## rhombohedral GeHfO3 in R3m
r2SCAN-L results
cell volume per atom: 14.0 Å^3/atom

## trigonal MgGeZnSe3 in P3m1
r2SCAN meta-GGA results
ρ_calc: 5.362 g/cm3
mean nearest-neighbour distance: 2.721 Å
lattice parameter a: 3.881 Å
lattice parameter c: 9.480 Å
⟨d_NN⟩ (Ge site, 6-fold coordination): 2.800 Å

## monoclinic TiNiAl6 in C2, uniaxially strained by -2.4% along [100]
CHGNet 0.3.0 (machine-learned potential) results
cell volume per atom: 15.2 Å^3/atom

## monoclinic Zr3MoSe2Te6 in P2/m
r2SCAN+rVV10 results
ρ_calc: 6.320 g/cm3
mean nearest-neighbour distance: 2.761 Å
lattice parameter a: 9.409 Å
unit-cell parameter b: 3.801 Å
lattice parameter c: 9.503 Å
conventional unit cell angle β: 91.43 deg

## tetragonal Pb4MgSe2Te3 in I4mm
DFT (PBEsol) results
cell volume per atom: 30.1 Å^3/atom

## tetragonal Cu2InGaTe4 in I-42m
PET-OMat-S (machine-learned potential) results
elastic constant C44: 28.85 GPa
Poisson's ratio ν_H in the Hill approximation: 0.306
longitudinal wave velocity of the polycrystalline aggregate: 3.543 km/s
transverse sound velocity v_t of the polycrystalline aggregate: 1.872 km/s
Debye temperature (elastic): 201.4 K

## rhombohedral La4AsS3 in R-3m
PET-OMat-S (machine-learned potential) results
cell volume per atom: 26.4 Å^3/atom

## orthorhombic C5H7Br2N5 in Pnma
DFT-LDA results
remark: doubtful: it includes the strain energy of another functional's geometry
enthalpy of formation: -0.40 eV per atom

## SrMnF6 in P312, on the lattice of CaMnF6
SCAN results
calculated electronic band gap: 3.89 eV

## cubic Np3Te4 in I-43d
DFT-LDA results
cell volume per atom: 26.4 Å^3/atom
experimental value: volume 29.71 Å³/atom (diffraction)

## tetragonal Fe8Hg in I4/mmm
DFT (PBEsol) results
density of electronic states g(E) within roughly 0.2 eV on either side of the Fermi level: 0.815 states/eV per atom
spin polarization near the Fermi level: -16.30 %
maximum local spin moment: 2.469 Bohr magnetons

## cubic Mn2FeSi in F-43m
HSE06 hybrid DFT results
remark: doubtful
net spin moment: 0.50 Bohr magnetons per atom

## rhombohedral GdInSe2 in R-3m
MACE-MPA-0 (machine-learned potential) results
enthalpy of formation: -1.32 eV per atom

## MoPd3Si5 in P3m1
HSE06 hybrid DFT results
calculated electronic band gap: 0.00 eV

## tetragonal CuCd2GaS4 in I-42m, uniaxially strained by -1.5% along [001]
HSE06 hybrid DFT results
lattice parameter a: 5.639 Å
lattice parameter c: 11.10 Å
ρ_calc: 4.577 g/cm3
mean nearest-neighbour distance: 2.365 Å
shortest S nearest-neighbour distance: 2.298 Å
longest S–neighbour distance in the first coordination sphere: 2.529 Å

## rhombohedral HgCd2S2Se in R3m
Stillinger-Weber (force field) results
isotropic shear modulus μ (Hill approximation): 32.13 GPa
VRH Young's modulus: 81.51 GPa
elastic constant C11: 103.4 GPa
elastic constant C12: 36.80 GPa
elastic constant C13: 34.40 GPa
elastic constant C33: 109.6 GPa